Formula	Space group	Theory	Calculated minimum direct band gap [eV]	lab value
kesterite-type Cu2ZnGeS4	-	SCAN	0.88	band gap = 2.25 eV (single crystal, spectroscopic ellipsometry at room temperature)
KVO3	Pbcm, #57	PBE0	5.59	band gap = 3.1 eV (powder, 295 K, diffuse reflectance)